Calculated properties

According to DFT (r2SCAN), Ti substituting for Ca in Ca2CoC (I-42d) (1 in 12) has a lattice constant c of 3.569 Å, a mean distance from the doped site to its 4 nearest neighbours of 2.360 Å and a change in volume per atom of -4.689 %.
As measured, Ge (diamond cubic, Fd-3m) has a density of 5.323 g/cm³ (293 K). At the DFT (PBEsol) level, Ge (C2/m, monoclinic) shows a lattice constant c of 2.667 Å, a density of 6.351 g/cm³, a mean distance to the nearest neighbour of 2.667 Å and a mean distance from Ge to its 6 nearest neighbours of 2.668 Å.
At the hybrid DFT (HSE06) level, a tellurium substitutional on niobium in tetragonal NbO₄Y (25% Te-doped) (remark: doubtful: a reported test of magnetic order or of stability may not show what is said of it) shows a lattice constant c of 11.00 Å, a mean distance from the doped site to its 4 nearest neighbours of 1.939 Å and a change in volume per atom of 0.689 %.
According to DFT (PBEsol), Au₃C₆Li₂Na (R32, rhombohedral) (remark: doubtful) has a lattice constant c of 15.45 Å.
At the hybrid DFT (HSE06) level, a chlorine substitutional on iodine in ordered Mg₀.₅Hg₀.₅I (P6₃/mmc, hexagonal) (6.25% Cl-doped) (remark: doubtful: the cells may differ in a second way, such as a distortion that only some of them made, so their differences needn't come from the stated change) shows a lattice constant c of 24.57 Å and a change in volume per atom of -1.884 %.
According to DFT (PBEsol), a ruthenium substitutional on platinum (11-fold site) in Pt₂Si (P31m, trigonal) (1/18 substitution) has a lattice constant c of 3.633 Å, a mean distance from the doped site to its 11 nearest neighbours of 2.756 Å and a change in volume per atom of 0.672 %.
At the DFT (r2SCAN) level, a germanium substitutional on oxygen in scheelite-type LuO₄V (1/16 substitution) shows a lattice constant c of 10.95 Å, a mean distance from the doped site to its nearest neighbour of 1.848 Å and a change in volume per atom of 5.927 %.
In experiments on K2H6PbO6 (R-3), a = 6.625, c = 12.998 Å (single crystal, single-crystal X-ray diffraction). At the DFT (r2SCAN) level, K2H6PbO6 (R-3) (remark: doubtful) shows a lattice constant c of 12.82 Å.
At the DFT (PBEsol) level, a platinum substitutional on rhodium in Ba₂Ge₂RhRu (P4̄m2, tetragonal) (1/4 substitution) (remark: doubtful) shows a lattice constant c of 8.399 Å.
At the HSE06+D3 level, BH₃S (Pmc2₁, orthorhombic) (remark: doubtful: two programs disagree under rVV10) shows a lattice constant c of 4.766 Å.
At the DFT (r2SCAN) level, a germanium substitutional on selenium in Ga₂Se₂Te (I4₁md, tetragonal) (1/16 substitution) shows a lattice constant c of 10.99 Å, a mean distance from the doped site to its 3 nearest neighbours of 2.405 Å and a change in volume per atom of 1.918 %.
According to DFT (r2SCAN), Te substituting for V in scheelite-type YVO4 (I41/a) (1 in 4) has a lattice constant c of 11.16 Å, a mean distance from the doped site to its 4 nearest neighbours of 1.916 Å and a change in volume per atom of 2.875 %.
At the hybrid DFT (HSE06) level, a germanium substitutional on boron in beta-B₂CaH₈ (P4₂/m, tetragonal) (1/8 substitution) shows a lattice constant c of 4.444 Å and a change in volume per atom of 3.949 %.
At the DFT (r2SCAN) level, a bismuth substitutional on mercury in cinnabar-type HgSe (1/12 substitution) shows a lattice constant c of 10.19 Å, a mean distance from the doped site to its 2 nearest neighbours of 2.924 Å and a change in volume per atom of -1.925 %.
According to DFT (r2SCAN), a palladium substitutional on nickel (12-fold site) in MgNi₃ (P4̄m2, tetragonal) (11.1% Pd-doped) has a lattice constant c of 6.728 Å, a mean distance from the doped site to its 12 nearest neighbours of 2.621 Å and a change in volume per atom of 4.674 %.
According to r2SCAN+D3(BJ), Sc substituting for Nb in 2H-NbSe2 (P63/mmc) (25% Sc) (remark: doubtful: a label or description may not fit the structure that was computed) has a lattice constant c of 13.04 Å.
According to DFT (r2SCAN), a bismuth substitutional on sulfur in orthorhombic AgCNS (1/8 substitution) (remark: doubtful) has a lattice constant c of 4.136 Å.
According to DFT (r2SCAN), Sb substituting for Co in Co3N (P6322) (1 in 18) (remark: doubtful) has a lattice constant c of 4.300 Å, a mean distance from the doped site to its 2 nearest neighbours of 2.485 Å and a change in volume per atom of 6.213 %.
According to DFT (r2SCAN), a lanthanum substitutional on titanium (7-fold site) in Se₄Ti₅ (I4/m, tetragonal) (6.67% La-doped) has a lattice constant c of 3.575 Å, a mean distance from the doped site to its 7 nearest neighbours of 2.922 Å and a change in volume per atom of 7.774 %.
At the DFT (r2SCAN) level, a scandium substitutional on niobium (7-fold site) in Nb₅Te₄ (I4/m, tetragonal) (1/15 substitution) shows a lattice constant c of 4.095 Å and a change in volume per atom of 8.468 %.
According to r2SCAN+D3(BJ), a germanium substitutional on sulfur in 1T-HfS₂ (P3̄m1, trigonal) (5.56% Ge-doped) (remark: doubtful) has a lattice constant c of 5.823 Å and a change in volume per atom of -1.104 %.
At the DFT (r2SCAN) level, Au substituting for Ir in ZrIr2Cu (P4/mmm) (25% Au) shows a lattice constant c of 3.744 Å, a mean distance from the doped site to its 12 nearest neighbours of 2.800 Å and a change in volume per atom of 2.780 %.
According to DFT (r2SCAN), Al₂NiRh (P4/mmm, tetragonal) (remark: doubtful) has a lattice constant c of 9.214 Å.
At the DFT (r2SCAN) level, a lead substitutional on tin in I₅KSn₂ (Fmmm, orthorhombic) (1/8 substitution) shows a lattice constant c of 15.79 Å, a mean distance from the doped site to its 8 nearest neighbours of 3.425 Å and a change in volume per atom of 0.744 %.
At the DFT (r2SCAN) level, a lead substitutional on copper (site 2 of 2) in famatinite-type Cu₃SbSe₄ (16.7% Pb-doped) shows a lattice constant c of 11.01 Å, a mean distance from the doped site to its 4 nearest neighbours of 2.898 Å and a change in volume per atom of 7.706 %.
According to r2SCAN+D3(BJ), N₂NiS₂ (C2/m, monoclinic) (remark: doubtful) has a lattice constant c of 9.422 Å.
At the DFT (PBEsol) level, Si substituting for Bi in InBi (P4/nmm) (25% Si) shows a lattice constant c of 4.974 Å, a mean distance from the doped site to its 4 nearest neighbours of 2.824 Å and a change in volume per atom of -4.211 %.
At the DFT (r2SCAN) level, a tin substitutional on zirconium (next to 2 C and 4 N) in CHf₃N₃Zr₃ (P1, triclinic) (1/9 substitution) (remark: doubtful: the result may have an error that comes from the set-up or the analysis) shows a lattice constant c of 8.089 Å.
At the DFT (r2SCAN) level, HgIn₄Sb₄Te (Cm, monoclinic) shows a lattice constant c of 19.15 Å, a density of 5.972 g/cm³, a mean distance to the nearest neighbour of 2.819 Å and a mean distance from In to its 4 nearest neighbours of 2.840 Å.
According to DFT (r2SCAN), Sn substituting for In in Zr2InN (P63/mmc) (1 in 8) (remark: doubtful: the k-mesh, or the interpolation on it, may be too coarse) has a lattice constant c of 14.88 Å, a mean distance from the doped site to its 12 nearest neighbours of 3.195 Å and a change in volume per atom of -0.221 %.
At the hybrid DFT (HSE06) level, a niobium substitutional on silicon in alpha-quartz O₂Si (P3₂21, trigonal) (1/9 substitution) shows a lattice constant c of 5.427 Å, a mean distance from the doped site to its 4 nearest neighbours of 1.904 Å and a change in volume per atom of 7.573 %.
According to DFT (r2SCAN), Nb substituting for In in In2S3 (R-3c) (1 in 12) (remark: doubtful: two programs disagree under PBEsol) has a lattice constant c of 17.67 Å.